rhombohedral K2Sn2O3 (R-3m): calculated and measured properties

Lattice constant a. Calculations give 6.141 Å with GGA-PBE and 6.025 Å with GGA-PBEsol. Experiment gives 6.001 Å (single crystal, single-crystal X-ray diffraction).